DFT results

According to DFT (PBE), Sb4ScY (Amm2, orthorhombic) (-3.6% biaxial strain in the (100) plane) has a lattice parameter a of 4.680 Å, a unit-cell edge length b of 4.158 Å, a c lattice constant of 15.92 Å, a ρ of 6.658 g/cm3, an average nearest-neighbour interatomic distance of 3.096 Å and a shortest center-to-vertex distance in the Sc coordination polyhedron of 3.082 Å. At the MACE-MPA-0 (machine-learned potential) level, Co3Ni2Si10 (C2/m, monoclinic) (+3% uniaxial strain along [010], other dimensions held) shows an E_strained − E_unstrained of 10.06 meV/atom and a uniaxial normal stress (compression negative) of 7.802 GPa. At the r2SCAN meta-GGA level, rock-salt SrTe (Fm-3m) (-0.8% biaxial strain in the (001) plane) shows an atomic volume of 37.3 Å³/atom. At the DFT (PBE) level, ordered Cd0.25Zn0.75S (P3m1, trigonal) (+0.8% uniaxial strain along [0001]) shows an atomic volume of 21.6 Å³/atom. According to DFT (PBEsol), CdIn5Li6 (P3m1, trigonal) (-2.4% biaxial strain in the (0001) plane, other dimensions held) (remark: doubtful) has an average DOS within approximately ±0.4 eV of the Fermi level of 0.134 states/eV per atom. According to CHGNet 0.3.0 (machine-learned potential), CdCo3O4 (Pm) (remark: not the ground state) has an atomic volume of 13.4 Å³/atom. In experiments on CuScO2 (phase not stated), the optical gap is 3.3 eV. At the DFT (PBE) level, 2H-copper scandium oxide (P6_3/mmc, hexagonal) shows a theoretical band gap of 2.33 eV. At the HSE06 hybrid DFT level, Mg2N2Pb (P-3m1, trigonal) (remark: doubtful: the step to a band edge, which was taken from another method's bands, may not hold here) shows a theoretical minimum direct band gap of 0.797 eV. At the HSE06 hybrid DFT level, a 2D sheet of tungsten disulfide (+4% biaxial strain in its plane) shows a theoretical band gap of 1.51 eV. At the DFT (PBEsol) level, PPtSiZr (P4/nmm, tetragonal) shows an average DOS within approximately ±0.2 eV of the Fermi level of 0.424 states/eV per atom. At the WC level, BeZn3O4 (I-42m) shows a formation energy per atom of -1.84 eV per atom. At the r2SCAN meta-GGA level, scandium niobate (Cmmm, orthorhombic) shows an atomic volume of 11.9 Å³/atom. According to revTPSS, a sheet of W3MoS7Te (+2.4% biaxial strain in its plane) has a CBM effective mass of 0.32 m_0. In the lab, Mg2SiO4 (forsterite, Pnma) shows a band gap of 8.7 eV (300 K, normal-incidence specular reflectance). At the DFT (PBEsol) level, ringwoodite (magnesium orthosilicate) shows a theoretical band gap of 4.93 eV. At the WC level, O6PbSr2Zr (Fm-3m, cubic) shows a CBM effective mass of 0.36 m_0. At the DFT-LDA level, AgCrHfS4 (P2/m, monoclinic) (+1.6% uniaxial strain along [100]) (remark: doubtful: the k-mesh, or the interpolation on it, may be too coarse) shows a total magnetic moment per atom of 0.42 Bohr magnetons per atom. At the DFT (PBEsol) level, ordered Sn0.375Ge0.625 (P-43m, cubic) shows a ρ of 5.512 g/cm3, an average nearest-neighbour interatomic distance of 2.553 Å, a lattice parameter a of 6.006 Å and an average distance from the Ge site to its 4 nearest neighbors of 2.583 Å. At the DFT (PBEsol) level, Hf2ZrWC4 (C2/m) (-0.5% biaxial strain in the (100) plane) shows an atomic volume of 11.7 Å³/atom. At the r²SCAN+rVV10 level, I2PPbSc (P-6m2, hexagonal) shows a lattice parameter a of 4.304 Å, a c lattice constant of 12.26 Å, a ρ of 4.534 g/cm3 and an average nearest-neighbour interatomic distance of 2.944 Å. According to MACE-MPA-0 (machine-learned potential), C4GePb4Sn (Imm2, orthorhombic) has a min. optical phonon freq. at Γ (imag. as negative) of 27.09 1/cm. At the DFT-LDA level, In2AsSb (P-4m2) shows an atomic volume of 30.6 Å³/atom. According to SCAN, O7ScSi2Y (C2/c, monoclinic) (C2 order with 33% unlike pairs) (remark: doubtful: it includes the strain energy of another functional's geometry) has a total energy minus that of the C2 configuration in which 100% of pairs are unlike of 20.37 meV/atom. At the DFT-LDA level, GeBiSb3Te7 (P3m1) (-2.4% uniaxial strain along [1-100], other dimensions held) (remark: doubtful: the gap is so narrow that the bands may be crossed or inverted) shows a theoretical minimum direct band gap of 0.057 eV. According to HSE06 hybrid DFT, PbCaTi2O6 (P4/mmm) has a theoretical minimum direct band gap of 2.790 eV. According to DFT (PBE), L12 Pd3Ti (Pm-3m, cubic) has a mean carrier speed at the Fermi energy of 2.599 10⁵ m/s. In experiments on SbSI (Pnma), the smallest direct gap is 1.88 eV (paraelectric, along c, 298 K, E parallel to c, absorption edge). At the DFT-LDA level, SbSI (Pnma) shows a theoretical minimum direct band gap of 1.514 eV. According to DFT (PBEsol), GdRu2 (Fd-3m, cubic) (on the lattice of GdFe2) (remark: doubtful: the average over energy may be far from the value at the Fermi level itself, and can even change the other way) has an average DOS within approximately ±0.2 eV of the Fermi level of 0.992 states/eV per atom. At the GLLB-SC level, a 2D sheet of tin selenide shows a CBM effective mass of 0.10 m_0. According to PBE+D3, H5K3Zn (I4/mcm, tetragonal) (+1.5% biaxial strain in the (001) plane) has a theoretical minimum direct band gap of 3.771 eV. According to r2SCAN meta-GGA, Pt3Se10Ti2 (P-3m1, trigonal) (remark: doubtful) has an average DOS within approximately ±0.4 eV of the Fermi level of 0.250 states/eV per atom. At the PET-OMat-S (machine-learned potential) level, Ag3AuI4In4N4 (C2, monoclinic) (-1.2% uniaxial strain along [010]) shows an E_strained − E_unstrained of 0.451 meV/atom and a uniaxial normal stress (compression negative) of -0.480 GPa. As measured, AuMgSn (F-43m) has a volume of 21.95 Å³/atom (diffraction). At the PBE+D3(BJ) level, half-Heusler AuMgSn (F-43m, cubic) shows an atomic volume of 22.5 Å³/atom.